| formula | space group | system | functional | IP [eV] | experimental value |
|---|---|---|---|---|---|
| ScSe2 | C2/m, monoclinic | (20-1) surface plane | r2SCAN meta-GGA | 5.50 | - |
| ReSSe | C2/c, monoclinic | (001) surface plane | r²SCAN+rVV10 | 5.52 | - |
| Cs6CdIn6Sn6 | R-3 | (11-20) surface | r2SCAN meta-GGA | 2.06 | - |
| O3Pb2Zn | Cmc21, orthorhombic | (100) surface plane | r2SCAN meta-GGA | 5.03 | - |
| C10H17 | P-1, triclinic | (100) surface plane | r²SCAN+rVV10 | 4.74 | - |
| NaCu3S2 | R-3m | (0001) surface | r²SCAN+rVV10 | 3.47 | - |
| As4Sn3 | P-43m, cubic | (100) surface plane | r²SCAN+rVV10 | 5.05 | - |
| F2OS | Cm, monoclinic | (010) surface plane | r²SCAN+rVV10 | 8.18 | - |
| chalcopyrite BCuSe2 | - | (110) surface plane | r²SCAN+rVV10 | 5.30 | - |
| O4Sc6Se5 | C2/m, monoclinic | (100) surface plane | r²SCAN+rVV10 | 5.34 | - |
| MgPd3O7 | R-3 | (0001) surface | r2SCAN meta-GGA | 7.85 | - |
| CaO3Sn | R-3, rhombohedral | (0001) surface plane | r2SCAN meta-GGA | 4.40 | CaO3Sn (Pnma): ionisation energy = 8.207 eV (film, 17 nm, in situ UPS) |